SevenNet-l3i5 (machine-learned potential) run on CaLiYIn in F-43m finished: mean atomic volume = 27 Å^3/atom
SevenNet-0 (machine-learned potential) run on wurtzite-stannite CdCu2S4Si, uniaxial [010] strain of +1.5% finished: mean atomic volume = 20 Å^3/atom [observed: unstrained CdCu2S4Si (Pmn21): volume = 19.24 Å³/atom (diffraction)]
PET-OMAD-S (machine-learned potential) run on AgAu2Zn in #123 finished: mean atomic volume = 16 Å^3/atom
r²SCAN+rVV10+SOC run on La3Y3InGa2Ge3 in C2, +3% biaxial strain in the (001) plane finished: mean atomic volume = 27 Å^3/atom
MACE-MPA-0 (machine-learned potential) run on AcBiRb2S4 in #10, at 2 gigapascals finished: mean atomic volume = 30 Å^3/atom
DFT-HSE06 run on Al4CuIr in #166 finished: mean atomic volume = 16 Å^3/atom
DFT-r2SCAN run on HfPt4Si2Y in #187 finished: mean atomic volume = 17 Å^3/atom
PET-OMAD-S (machine-learned potential) run on CCaN2 in #12 finished: mean atomic volume = 14 Å^3/atom [observed: CCaN2 (R-3m): volume = 14.54 Å³/atom (diffraction)]
DFT-PBEsol run on wurtzite AlN in #186 finished: mean atomic volume = 10 Å^3/atom [observed: volume = 10.43 Å³/atom (diffraction)]
DFT-r2SCAN run on BrHIRb in #6 finished: mean atomic volume = 42 Å^3/atom
DFT-HSE06 run on CdZn4S3Te2 in R3m, -0.75% biaxial strain in the (11-20) plane finished: mean atomic volume = 24 Å^3/atom
DFT-PBEsol run on cubic Br3CsGe finished: mean atomic volume = 33 Å^3/atom
DFT-r2SCAN run on Sn2Ta in #140 finished: mean atomic volume = 22 Å^3/atom [observed: Sn2Ta (Fddd): volume = 22.04 Å³/atom (diffraction)]
DFT-PBEsol run on CuTa2V3 in #166 finished: mean atomic volume = 14 Å^3/atom
WC run on Al4PAs3 in Amm2 finished: mean atomic volume = 22 Å^3/atom
DFT-HSE06 run on Ru3V2Zn in #123 finished: mean atomic volume = 13 Å^3/atom
DFT-PBEsol run on AsCaPSi in #24 finished: mean atomic volume = 22 Å^3/atom
DFT-HSE06 run on ceria (CeO2) in Fm-3m finished: mean atomic volume = 13 Å^3/atom [observed: volume = 13.18 Å³/atom (298 K, diffraction)]
TM run on ZrC in P6/mmm finished: mean atomic volume = 13 Å^3/atom [observed: ZrC (Fm-3m): volume = 12.98 Å³/atom (298 K, diffraction)]
DFT-HSE06 run on NbRuTa2 in #123 finished: mean atomic volume = 17 Å^3/atom
DFT-r2SCAN run on C2Ge3Sn in #8 finished: mean atomic volume = 16 Å^3/atom
LAK run on Hf2Co in I4/mcm finished: mean atomic volume = 19 Å^3/atom
PET-MAD-S 1.6 (machine-learned potential) run on N5Sc3Y2 in #12 finished: mean atomic volume = 13 Å^3/atom
DFT-r2SCAN run on Al2GaN4Sc in #111, uniaxial [001] strain of -4.5% finished: mean atomic volume = 12 Å^3/atom
DFT-PBEsol run on CHfN2Zr3 in #44 finished: mean atomic volume = 14 Å^3/atom
DFT-PBEsol run on AuNiYZn in #160, +2.25% biaxial strain parallel to (0001) finished: mean atomic volume = 18 Å^3/atom
DFT (LDA) run on AlB4Sb5 in #160 finished: mean atomic volume = 20 Å^3/atom
DFT (LDA) run on Mg4SeTe3 in #121 finished: mean atomic volume = 30 Å^3/atom
DFT-PBEsol run on Pt2Mo-type Ni2V in #71 finished: mean atomic volume = 11 Å^3/atom [observed: volume = 11.57 Å³/atom (diffraction)]
DFT-r2SCAN run on GePt2SnZr2 in #160 finished: mean atomic volume = 21 Å^3/atom
PET-OMAD-S (machine-learned potential) run on GaHf2N in #8 finished: mean atomic volume = 15 Å^3/atom
PET-OMat-S (machine-learned potential) run on FeGa5Hf in #123 finished: mean atomic volume = 16 Å^3/atom